Simulation summary

- ordered InSe0.5S0.5 in P-3m1, No. 164: PBE+D4 volume per atom 27.9 A^3/atom
- WMoS2Se2 in P-6m2, at 8 GPa: SevenNet-l3i5+D3(BJ) (machine-learned potential) volume per atom 16.9 A^3/atom
- TaAl in Pm-3m, No. 221: r2SCAN meta-GGA volume per atom 16.6 A^3/atom
- Y2Al3BN6 in Cm, No. 8: PET-OMAD-S+D3(BJ) (machine-learned potential) volume per atom 11.4 A^3/atom
- ordered W0.75Mo0.25Se2 in Imm2, No. 44, +1% (001) biaxial strain: GFN1-xTB (tight binding) volume per atom 19.4 A^3/atom
- ZrGeSi4N8 in R3m, No. 160: SevenNet-l3i5+D3(BJ) (machine-learned potential) volume per atom 9.5 A^3/atom
- Ca4AsI5 in I4/mmm: PET-OMAD-S+D3(BJ) (machine-learned potential) volume per atom 36.6 A^3/atom
- calcium-ferrite-type CaCo2O4: r2SCAN meta-GGA volume per atom 9.4 A^3/atom
- PdIn2 in Immm, No. 71: DFT (PBEsol) volume per atom 19.3 A^3/atom
- PdNiAu2Sn4 in P-3m1, No. 164: MACE-MPA-0 (machine-learned potential) volume per atom 21.3 A^3/atom
- LuGaO3 in C2/m, No. 12: MACE-MPA-0 (machine-learned potential) volume per atom 12.2 A^3/atom
- GaBP2 in R3m, No. 160, -0.5% strain applied along the [0001] axis: DFT (PBE) volume per atom 16.0 A^3/atom
- RuCoPtSi6 in Imm2, No. 44: DFT (PBE) volume per atom 14.5 A^3/atom
- Co2Ni2GeSi3 in Pm, +0.8% biaxial strain in the (001) plane: WC volume per atom 12.2 A^3/atom
- AgNi2Al in F-43m, No. 216, under 6 GPa: optB88-vdW volume per atom 12.7 A^3/atom
- Sr2SnTiO6 in P4/mmm, No. 123: r2SCAN meta-GGA volume per atom 12.7 A^3/atom
- ordered Hf0.8Zr0.2N in I4/m, No. 87, -1.6% (001) biaxial strain: DFT (PBEsol) volume per atom 11.1 A^3/atom
- W3VS6Se2 in Imm2, No. 44: rev-vdW-DF2 volume per atom 18.5 A^3/atom
- Hf4CrSi in P4/mcc, No. 124: DFT (PBE) volume per atom 18.8 A^3/atom
- NaMgAs in P4/nmm, at 0.5 GPa: DFT (PBEsol) volume per atom 22.4 A^3/atom; vs lab value: NaMgAs (P4/nmm) at ambient pressure: volume 23.26 Å³/atom (diffraction)
- AlIn2Bi2As in P-6m2, at 1 GPa: PET-OMat-S (machine-learned potential) volume per atom 34.3 A^3/atom
- Ga2PAs in C2: PET-MAD-S 1.6 (machine-learned potential) volume per atom 21.5 A^3/atom
- VCl3 in R-3, No. 148: rev-vdW-DF2 volume per atom 21.8 A^3/atom; vs lab value: volume 22.62 Å³/atom (diffraction)
- SrYGaO4 in I4mm, No. 107: MACE-MPA-0 (machine-learned potential) volume per atom 12.9 A^3/atom
- SnSi3CGe3 in Cm, No. 8, +1.5% (001) biaxial strain: GFN1-xTB (tight binding) volume per atom 20.8 A^3/atom
- ordered Sn0.25Ge0.25Si0.5O2 in P3, No. 143, +0.8% (0001) biaxial strain: rigid-ion Morse (force field) volume per atom 20.2 A^3/atom
- ordered Sb2S1.5Te1.5 in C2/m, No. 12: PET-MAD-S 1.6+D3(BJ) (machine-learned potential) volume per atom 29.4 A^3/atom
- La2InAl2Sb in Imm2, No. 44, -2% (001) biaxial strain: PET-OMat-S (machine-learned potential) volume per atom 26.6 A^3/atom
- TiTa3NbC5 in R3m, No. 160: DFT (PBE) volume per atom 11.0 A^3/atom
- zinc-blende InP, +2% (001) biaxial strain: PET-OMat-S (machine-learned potential) volume per atom 26.9 A^3/atom; vs lab value: unstrained InP (F-43m): volume 25.03 Å³/atom (diffraction)
- ordered Ga2.5In0.5N2As in P3m1, No. 156: DFT (PBEsol) volume per atom 15.1 A^3/atom
- CsKMgS2 in P-4m2, No. 115: DFT (PBEsol) volume per atom 29.8 A^3/atom